| compound | space group | case | experiment | functional | remark | result |
|---|---|---|---|---|---|---|
| Rb$_2$NaInI$_2$Cl$_2$ | P2/m | - | - | HSEsol | - | bulk modulus 15 GPa |
| Fe$_3$Ge | Fm$\bar{3}$m | (110) in-plane biaxial strain of +2% | unstrained Fe3Ge (Pm-3m): ordered moment = 2.2 μB (for Fe, magnetization and Mossbauer spectroscopy) | PBEsol | - | density of states within about 0.2 eV of the Fermi level 0.786 states/eV per atom; mean Fermi velocity 2.799 10⁵ m/s; spin polarisation near the Fermi level -20.92 %; largest spin moment on one atom 2.577 μB; energy relative to the unstrained cell 10.97 meV/atom; mean in-plane stress, positive in tension 7.187 GPa |
| Pt$_2$CuAl$_5$ | Pm | - | - | r2SCAN | - | density 8.347 g/cm³; mean distance to the nearest neighbour 2.551 Å; lattice constant a 4.467 Å; lattice constant b 3.056 Å; lattice constant c 8.790 Å; β of the conventional cell 102.6 ° |
| SnSi$_2$Ge$_3$ | Cm | - | - | GFN1-xTB (tight binding) | without LO-TO splitting | highest zone-center phonon frequency 406 cm-1 |
| YAlCO | R$\bar{3}$m | - | - | SevenNet-l3i5+D3(BJ) (machine-learned potential) | - | formation energy -1.73 eV/atom |
| Zr$_3$Ti$_6$CN$_2$ | C2/m | (001) in-plane biaxial strain of +2.4% | - | r2SCAN | - | density of states within about 0.4 eV of the Fermi level 0.670 states/eV per atom; energy relative to the unstrained cell 15.39 meV/atom; mean in-plane stress, positive in tension 6.383 GPa |
| Sc$_6$Ir$_3$Cu$_2$Ag | Immm | - | - | r2SCAN+SOC | - | computed band gap 0.00 eV |
| Ti$_2$WIn | P4/mmm | +1% [110] uniaxial strain | - | HSE06 | - | density of states within about 0.2 eV of the Fermi level 0.425 states/eV per atom; mean Fermi velocity 4.615 10⁵ m/s; energy relative to the unstrained cell 1.212 meV/atom; uniaxial stress, positive in tension 2.171 GPa |
| Ag$_6$AsPS$_8$ | Pm | -2.4% [100] uniaxial strain, lateral dimensions fixed | - | HSE06 | without LO-TO splitting | highest zone-center phonon frequency 542 cm-1 |
| YPd$_2$CuGa$_2$ | P$\bar{3}$m1 | - | - | PET-OMat-S (machine-learned potential) | - | lowest optical phonon at the zone centre (negative if imaginary) 41.91 cm⁻¹ |
| Ag$_2$VPO$_6$ | C2/m | under an applied pressure of 6 GPa | - | HSE06 | - | computed smallest direct gap 3.239 eV |
| B1 zirconium(III) nitride | - | (111) in-plane biaxial strain of -1.6% | - | AM05 | without LO-TO splitting | highest zone-center phonon frequency 518 cm-1 |
| CaSiSeO$_6$ | P312 | - | - | r2SCAN+rVV10 | doubtful | hole mass (harmonic mean over directions) 4.579 m_e |
| Bi$_2$OS$_2$ | P4/nmm | +6.75% [001]/[100] shear strain | - | PET-OMat-S+D3(BJ) (machine-learned potential) | - | lowest optical phonon at the zone centre (negative if imaginary) 27.63 cm⁻¹ |
| titanium(IV) oxide-II | Pbcn | (001) in-plane biaxial strain of -0.5% | unstrained TiO2 (rutile, P42/mnm): highest zone-centre phonon = 826 cm⁻¹ (B2g, highest Raman-active mode) | PBEsol | without LO-TO splitting | highest zone-center phonon frequency 812 cm-1 |
| PbSnS2 | Amm2 | - | PbSnS2 (Pnma): optical gap = 1.05 eV | DD-r2SCANH | - | computed band gap 1.03 eV |